Crystal, Space group, Case, Theory, Remark, Result, experiment
WSnAg2O6, #148, -, DFT-PBEsol, -, mean atomic volume 11.9 Å³ per atom, -
MgPb2TeO6, Fm-3m, +0.75% biaxial strain in the (001) plane, DFT-r2SCAN, doubtful, directionally averaged hole effective mass (harmonic mean) 0.684 mₑ, -
zirconium disulphide (ZrS2), #29, +1.5% uniaxial strain parallel to [100], DFT-PBEsol, without LO-TO splitting, maximum zone-center phonon frequency (no LO-TO splitting) 371 cm⁻¹, unstrained ZrS2 (P-3m1): highest zone-centre phonon = 335 cm⁻¹ (Raman at room temperature)
GeSi5N8, I-4, -, GFN1-xTB (tight binding), -, mean atomic volume 10.6 Å³ per atom, -
SrSnTi2O6, P4/mmm, -, CHGNet 0.3.0 (machine-learned potential), -, mean atomic volume 12.3 Å³ per atom, -
Sn2AuCu3Ag2, #6, "biaxial ε∥ = -0.5%, (001) plane", DFT-PBE, -, electronic density of states near the Fermi level (within about 0.2 eV) 0.283 states/eV per atom; E_strained − E_unstrained 0.369 meV/atom; mean in-plane stress (negative in compression) -0.662 GPa, -
Cd2ZnO3, Immm, -, DFT-PBE, doubtful, electronic density of states near the Fermi level (within about 0.2 eV) 0.029 states/eV per atom, -
SnGeSi6, P-42m, -, DFT-PBEsol, doubtful: the gap is so narrow that the bands may be crossed or inverted, calculated bandgap 0.02 eV, -
ZrNiK2O4, #216, -, DFT-PBE, -, mean atomic volume 21.8 Å³ per atom, -
K2TaNbO6, P4/mmm, -, PBE0@PBE, -, calculated minimum vertical band gap 4.277 eV, -
β-tin(II) selenide, -, -, rev-vdW-DF2, without LO-TO splitting, maximum zone-center phonon frequency (no LO-TO splitting) 159 cm⁻¹, -
beta-K2SO4-type dibarium silicate, -, 1.5 GPa, DFT-PBEsol, -, calculated bandgap 4.92 eV, -
BeCu2SiC2, P-6m2, -, rev-vdW-DF2, -, electronic density of states near the Fermi level (within about 0.2 eV) 0.229 states/eV per atom, -
NbTiS4, P-3m1, -, r²SCAN+D3(BJ), -, electronic density of states near the Fermi level (within about 0.2 eV) 0.380 states/eV per atom, -
Ge3Si5, #35, 4 GPa, CHGNet 0.3.0 (machine-learned potential), -, lowest ω_opt(Γ) (< 0 if imaginary) 66.08 cm⁻¹, -
Ga5AlP5As, Cm, at 0.5 GPa, DFT (LDA), doubtful, electron effective mass m* 0.24 mₑ, -
NiPt2PdSi4, #6, 4 GPa, LAK, -, calculated bandgap 0.00 eV, -
rokühnite (H4FeO2Cl2), -, -, AM05, -, max. atomic spin moment ms 3.572 μB, -
GaAg2Ba, #166, "biaxially strained by +1.5% in the (0001) plane, cell otherwise fixed", DFT (LDA), -, calculated bandgap 0.00 eV, -
lithiophilite (lithium manganese(II) phosphate), -, "biaxially strained by +2.4% in the (001) plane, cell otherwise fixed", DFT-PBE, -, nearest-neighbor distance averaged over all atoms 1.735 Å; shortest P nearest-neighbour distance 1.542 Å; largest P–ligand distance in the first coordination shell 1.577 Å, -
gamma-HAlO2, #36, -, DFT (LDA), -, electron effective mass m* 0.43 mₑ, -
Co4MgO5, #160, -, DFT-PBE, -, net magnetic moment μ 1.14 Bohr magnetons per atom, -
Zn2CdMg3O6, #6, -, DFT-r2SCAN, -, E_f -2.18 eV atom⁻¹, -
YNaAsBr, #160, -, DFT (LDA), without LO-TO splitting, maximum zone-center phonon frequency (no LO-TO splitting) 211 cm⁻¹, -
CuZnO2, P3m1, -, SevenNet-0 (machine-learned potential), -, mean atomic volume 12.1 Å³ per atom, -
GaSc2YN4, #8, -, DFT-PBEsol, -, calculated minimum vertical band gap 0.630 eV, -
Pt2Al3, P-3m1, -, EAM (force field), -, mean atomic volume 16.4 Å³ per atom, -
Ru2NbTa, #123, "biaxial ε∥ = +1.6%, (001) plane", DFT-PBEsol, -, mean atomic volume 15.8 Å³ per atom, -
Nb2PbSrO6, #123, -, SevenNet-l3i5 (machine-learned potential), without LO-TO splitting, maximum zone-center phonon frequency (no LO-TO splitting) 561 cm⁻¹, -
AlY3N4, #65, "Immm-ordered, unlike-pair fraction 42%", DFT-PBEsol, -, total-energy difference E − E(ordered Cmmm) 0.000 meV/atom, -
Nb2CSb MAX phase, -, -, MACE-MPA-0 (machine-learned potential), -, mean atomic volume 16.1 Å³ per atom, -
WBa3S6, #225, 4.5 GPa, DFT-PBE, -, mean atomic volume 27.3 Å³ per atom, -